Simulation summary

With PBEsol, we obtain for PuIr₃B₂ in P6/mmm a highest spin moment of any atom of 4.802 μB.

With r2SCAN, we obtain for a neutral Sr-site vacancy (site 1 of 2) in Sr₈AuP₅ in I4̄ (28-atom supercell) (remark: doubtful) a highest spin moment of any atom of 0.468 μB.

With r2SCAN, we obtain for Rb₂VF₄ in I4/mmm a highest spin moment of any atom of 2.413 μB.

With vdW-DF2, we obtain for Nd₂CN₂O₂ in P3̄m1 a highest spin moment of any atom of 2.838 μB.

With r2SCAN+rVV10, we obtain for Cs₃MnI₅ in I4/mcm a highest spin moment of any atom of 4.519 μB.

With MGGAC, we obtain for PrZnSbO in P4/nmm a highest spin moment of any atom of 1.882 μB.

With r2SCAN, we obtain for a two-dimensional (2D) nanosheet of Mn₂CoO₆ in C2/m (layer count 2) (remark: not the ground state) a highest spin moment of any atom of 2.688 μB.

Calculations on a neutral Cd-site vacancy (next to 1 O) in Cd₂OS in P3m1 (36-atom supercell) with LDA yield a highest spin moment of any atom of 0.000 μB.

Calculations on Sr₄TiCoO₈ in Cmmm with HSE06 yield a highest spin moment of any atom of 1.026 μB.

Calculations on TiVO₄ (001) in P2₁/m (17.9 Å thick layer) with LDA+U yield a highest spin moment of any atom of 0.994 μB.

With optB88-vdW+U, we obtain for CuSiO3 in Pmma (remark: not the ground state) a highest spin moment of any atom of 0.728 μB.

Calculations on Cu₂MnSiS₄ in I4̄2m with DD-r2SCANH yield a highest spin moment of any atom of 4.471 μB. Measurements on Cu2MnSiS4 (Pmn21) find an ordered moment of 4.1 μB (for Mn, give or take 0.1, at 2 K, by neutron diffraction, on a powder).

With WC, we obtain for CdFe2O4 in I41/amd a highest spin moment of any atom of 3.728 μB.

Calculations on VGaO₃ in P6₃/mmc with r2SCAN+rVV10 yield a highest spin moment of any atom of 1.707 μB.

Calculations on Na3NiF6 in P21/c with BEEF-vdW yield a highest spin moment of any atom of 0.772 μB.

With r2SCAN, we obtain for congolite (Fe₃B₇O₁₃Cl) a highest spin moment of any atom of 3.503 μB.

Calculations on rhombohedral NdOF with optB86b-vdW+U yield a highest spin moment of any atom of 2.836 μB.

Calculations on Ga2MnWO8 in Cmmm with r2SCAN+rVV10 yield a highest spin moment of any atom of 2.591 μB.

Calculations on the (001) surface of MnPt6Ni5 in P2/m (19.4 Å film) with HISS yield a highest spin moment of any atom of 4.302 μB.

With r2SCAN, we obtain for a vanadium atom occupying a Zn lattice site (4-fold site) in Zn₂Mo₃O₈ in P6₃mc (site fraction 1/4) (remark: doubtful: two programs disagree under PBEsol) a highest spin moment of any atom of 1.784 μB.

Calculations on RbCrSe₂ (112̄0) in P3̄m1 (5.7 Å thick layer) with mBEEF yield a highest spin moment of any atom of 3.431 μB.

Calculations on the (11-20) surface of InZnVF6 in P312 (5.3 Å film) with HISS yield a highest spin moment of any atom of 1.588 μB.

Calculations on Cu₃Nb₂O₈ in P1̄ with AK13 (remark: not the ground state) yield a highest spin moment of any atom of 0.644 μB. Experimentally, Cu3Nb2O8 (P-1) has an ordered moment of 0.69 μB (triclinic, polar helicoidal magnetic phase, powder, for Cu, 1.6 K).

With HISS, we obtain for Tl₂RuCl₂Br₄ in C2/m a highest spin moment of any atom of 1.630 μB.